Simulation summary

Q: What does LDA (VWN) give for Mo1 Ni2 Sn1 [Fm-3m] (+1.5% biaxial strain in the (001) plane, other dimensions held)?
A: The magnetization M is 0.18 μB per atom.

Q: What does rVV10 give for Ca2 O6 Ru1 Ti1 [P4/mmm]?
A: The calculated E_gap is 0.00 eV.

Q: What does PW91 give for In3 Pt2 [P-3m1]?
A: The mean atomic volume is 20.9 A^3/atom.

Task: estimate the revTPSS result for Ba2 O6 Ru1 Sn1 [P4/mmm] (remark: not the ground state; doubtful).
Answer: spin polarisation in the vicinity of the Fermi level -62.46 %

Q: What does DFT (PBE) give for Ba1 I1 P1 Pb1 [Pmm2]?
A: The ΔH_f is -0.71 eV/atom.

Task: estimate the DFT-LDA result for Co4 Ni1 Si10 [R-3m] (remark: doubtful: it includes the strain energy of another functional's geometry).
Answer: ΔH_f -0.60 eV/atom

Task: estimate the HSE06 hybrid DFT result for Bi2RuAlO6 [R-3].
Answer: calculated E_gap 0.00 eV

Task: estimate the PET-OMat-S+D3(BJ) (machine-learned potential) result for ordered Mg₀.₅Zn₀.₅Se [R3m] (+1.5% uniaxial strain along [11-20]).
Answer: mean atomic volume 24.4 A^3/atom

Task: estimate the DFT (PBE) result for Bi1 Pd2 Zn1 [Fm-3m] (remark: without LO-TO splitting).
Answer: highest optical phonon frequency at Γ 122 1/cm

Q: What does DFT (PBEsol) give for Ba2AuSbS4 [Pmmm]?
A: The mean density of states in a window of roughly ±0.2 eV centred on E_F is 0.233 states/eV per atom.

Task: estimate the DFT-LDA result for Al1 B2 Ga2 N5 [Imm2] (remark: doubtful: it includes the strain energy of another functional's geometry).
Answer: ΔH_f -1.03 eV/atom

Q: What does DFT (PBE) give for ordered Al₀.₇₅Ga₀.₂₅N [P6₃mc]?
A: The calculated E_gap is 3.39 eV.
In the lab, Al0.75Ga0.25N (alloy, wurtzite, P63mc) shows a band gap of 5.25 eV (film, 300 K, deep-UV photoluminescence).

Task: estimate the revTPSS result for Al1 In3 N2 Sb2 [Cmm2] (at 2 GPa).
Answer: mean density of states in a window of roughly ±0.2 eV centred on E_F 0.259 states/eV per atom

Task: estimate the DFT (PBE) result for Co1 Ni1 Ru6 Si4 [Pm].
Answer: mean density of states in a window of roughly ±0.4 eV centred on E_F 0.894 states/eV per atom

Q: What does PET-MAD-S 1.6 (machine-learned potential) give for Re1 S2 Te2 W1 [Pm] (remark: doubtful: it includes the strain energy of another functional's geometry)?
A: The ΔH_f is -0.37 eV/atom.

Task: estimate the DFT (PBEsol) result for B1 N6 Sc4 Y1 [P3m1].
Answer: mean atomic volume 13.4 A^3/atom

Q: What does LAK give for thallium bismuth selenide (TlBiSe₂) [R-3m] (at 1.5 GPa)?
A: The directional harmonic mean hole mass ⟨1/m_h*⟩⁻¹ is 0.239 m_e.

Q: What does DFT (PBEsol) give for Mg1 Pb1 S2 [R-3m]?
A: The theoretical density is 5.716 g cm⁻³, the mean nearest-neighbour (NN) spacing is 2.716 Å, the unit cell dimension a is 3.897 Å, the c-axis length is 19.59 Å and the average of the 6 shortest interatomic distances from the Mg site is 2.645 Å.

Q: What does r2SCAN meta-GGA give for reidite (ZrSiO4) [I41/a] (+2% biaxial strain in the (100) plane, other dimensions held)?
A: The directional harmonic mean hole mass ⟨1/m_h*⟩⁻¹ is 1.507 m_e.

Q: What does rev-vdW-DF2 give for γ-germanium telluride [Pnma]?
A: The theoretical density is 6.151 g cm⁻³, the mean nearest-neighbour (NN) spacing is 2.907 Å, the unit cell dimension a is 12.00 Å, the length of lattice vector b is 4.227 Å, the c-axis length is 4.263 Å and the minimum pair distance r_min around Ge sites is 2.907 Å.
Measurements on GeTe (rhombohedral, R3m) find a density of 6.19 g/cm³.

Task: estimate the r2SCAN meta-GGA result for Al3 La2 O9 Sc1 [Cmmm] (on the lattice of La2YAl3O9).
Answer: effective mass of electrons 0.98 m_e

Q: What does DFT-LDA give for Ga3AlP2As2 [Pm] (+1.6% biaxial strain in the (001) plane)?
A: The calculated minimum vertical band gap is 1.081 eV.

Q: What does PET-OMat-S+D3(BJ) (machine-learned potential) give for ordered WSe₀.₂₅S₁.₇₅ [Cm] (-3.6% biaxial strain in the (100) plane, other dimensions held)?
A: The strain-induced change in total energy is 42.92 meV atom⁻¹ and the half-trace of the in-plane stress tensor (compression negative) is -11.59 GPa.

Q: What does PET-OMat-S (machine-learned potential) give for hcp copper [P6₃/mmc] (-1.2% biaxial strain in the (11-20) plane)?
A: The strain-induced change in total energy is 2.150 meV atom⁻¹ and the half-trace of the in-plane stress tensor (compression negative) is -2.358 GPa.